Calculated properties

Ir₂Ta₂La (I4/mmm); vdW-DF2; density of states within about 0.2 eV of the Fermi energy: 0.659 states/eV per atom
NiNaO₂ (P2₁/c); vdW-DF-C09; density of states within about 0.2 eV of the Fermi energy: 0.221 states/eV per atom; spin polarization near the Fermi level: 92.45 %; maximum site-projected spin moment: 0.711 μB; vs measured: NiNaO2 (monoclinic Jahn-Teller distorted layered structure, C2/m): ordered moment 1 μB (powder, for Ni, neutron diffraction)
NiSi (Pmmn), +1.5% shear strain between [010] and [100]; LDA; density of states within about 0.2 eV of the Fermi energy: 0.270 states/eV per atom; average v_F: 5.938 10⁵ m/s; ΔE vs. the undeformed cell: 1.042 meV/atom; shearing stress: 2.006 GPa
ordered Zr₀.₅Ti₀.₅N (P4/mmm); r2SCAN; density of states within about 0.2 eV of the Fermi energy: 0.420 states/eV per atom; average v_F: 7.221 10⁵ m/s; polarization-averaged intraband plasma energy: 7.754 eV; free-carrier plasma energy in the ab plane: 7.735 eV; free-carrier plasma energy in the c direction: 7.793 eV; ρ × λ (directional average): 6.444 10⁻¹⁶ Ω m²